First-principles data

WPd12 (Im-3) by r2SCAN -> near-Fermi-level density of states (DOS, window half-width ≈ 0.4 eV) 1.073 states/eV per atom, polycrystalline shear modulus in the Voigt-Reuss-Hill approximation 52.90 GPa, VRH Young's modulus 144.2 GPa, elastic stiffness coefficient c11 258.3 GPa, elastic stiffness coefficient c12 133.1 GPa, elastic stiffness coefficient c44 47.28 GPa
C₂H₅O₃Re (#14), at 4.5 GPa by HSE06+D3 -> volume per atom 9.1 Å³ per atom; vs lab value: C2H5O3Re (P21/c) at ambient pressure: volume = 11.16 Å³/atom (150 K, diffraction)
Al₃Cu₂Pd (#123), (001)-plane biaxial strain: -1.6% by MACE-MPA-0 (machine-learned potential) -> volume per atom 13.5 Å³ per atom
Bi₂FePdTi₂ (#122), at 2.5 GPa by HSE06 -> volume per atom 18.7 Å³ per atom
HgSeTe₄Zn₄ (#8) by PBEsol -> calculated minimum vertical band gap 0.448 eV
magnesium silicide (#62), -1.6% uniaxial deformation along [001] by PBEsol -> volume per atom 19.2 Å³ per atom; vs lab value: unstrained Mg2Si (Fm-3m): volume = 21.34 Å³/atom (diffraction)
2H-tantalum disulfide (#194) by HSEsol+SOC -> calculated bandgap 0.00 eV
HfS₆SnTa (#156), fixed HfTaSnSe₆ cell by rev-vdW-DF2 -> near-Fermi-level density of states (DOS, window half-width ≈ 0.2 eV) 0.311 states/eV per atom